Simulation summary

revPBE run on Fe2CoNiB2 (No. 42), biaxially strained by +1.5% in the (001) plane finished: electronic density of states near the Fermi level (within about 0.2 eV) = 0.921 states/eV per atom, spin polarization near EF = -38.79 %, largest local magnetic moment (spin contribution) = 1.861 μ_B
PBEsol run on Ba2YNbO6 (P4/mmm) finished: V/N = 15.0 Å3/atom; vs experiment: Ba2YNbO6 (Fm-3m): volume 14.99 Å³/atom (diffraction)
PBEsol run on In2Si2O7 (indium disilicate) (No. 12), biaxially strained by -1% in the (001) plane finished: E_strained − E_unstrained = 1.740 meV/atom, average in-plane normal stress (+ tensile, − compressive) = -2.112 GPa
PBEsol run on Y2O3 (yttrium oxide) (No. 60) finished: V/N = 13.8 Å3/atom; vs experiment: Y2O3 (Ia-3): volume 14.87 Å³/atom (diffraction)
PBE+U run on AgFeAlF6 (No. 102) finished: magnetic moment per atom = 0.44 Bohr magnetons per atom
PBEsol run on KBiRu2O6 (Imm2), -4.5% uniaxial strain along [001], other dimensions held finished: magnetic moment per atom = 0.27 Bohr magnetons per atom
HSE06@PBE run on ZnIn2Te4 (zinc indium telluride) (No. 82), at 6 GPa finished: theoretical min. direct gap = 1.184 eV; vs experiment: ZnIn2Te4 (I-4) at ambient pressure: smallest direct gap 1.87 eV (reflectivity)
PBE run on YZr2Ni3Al3 (No. 44), biaxially strained by -1.2% in the (001) plane finished: a-axis length = 7.045 angstrom, lattice parameter b = 11.94 angstrom, unit-cell edge length c = 7.067 angstrom, ρ = 5.902 g cm⁻³, average distance from each atom to its closest neighbor = 2.586 angstrom, shortest Ni–X distance (X in the first shell) = 2.430 angstrom
r2SCAN run on HfTi5Si6 (No. 47), at 5 GPa finished: a-axis length = 3.653 angstrom, lattice parameter b = 4.147 angstrom, unit-cell edge length c = 11.39 angstrom, ρ = 5.642 g cm⁻³, average distance from each atom to its closest neighbor = 2.618 angstrom, shortest Ti–X distance (X in the first shell) = 2.594 angstrom
PBEsol run on Au4VO4 (I-42m), +3% uniaxial strain along [001] finished: theoretical band-gap energy = 0.00 eV
WC run on MgCdTe2 (No. 156), +1.5% (0001) biaxial strain, out-of-plane dimension fixed finished: CBM effective mass = 0.10 m_0
GW (G0W0@PBE) run on AgAlS2 (P3m1), +2% uniaxial strain along [1-100], other dimensions held finished: theoretical band-gap energy = 2.78 eV; vs experiment: unstrained AgAlS2 (I-42d): band gap 3.13 eV (single crystal, room-temperature gap)
LDA run on PtNi3 (Pmmm) (remark: doubtful: it includes the strain energy of another functional's geometry) finished: ΔHf = 0.02 eV/atom
PBE+D3(BJ) run on Li3N (P6/mmm), -0.5% biaxial strain in the (0001) plane finished: theoretical band-gap energy = 1.11 eV; vs experiment: unstrained Li3N (P6/mmm): band gap 2.2 eV (300 K)
PBE run on Lu6AuCd (No. 200), at 6 GPa finished: a-axis length = 5.736 angstrom, ρ = 11.96 g cm⁻³, average distance from each atom to its closest neighbor = 2.936 angstrom
rev-vdW-DF2 run on Ge2SbAlTe5 (No. 156), biaxially strained by -1% in the (0001) plane finished: E_strained − E_unstrained = 1.545 meV/atom, average in-plane normal stress (+ tensile, − compressive) = -0.879 GPa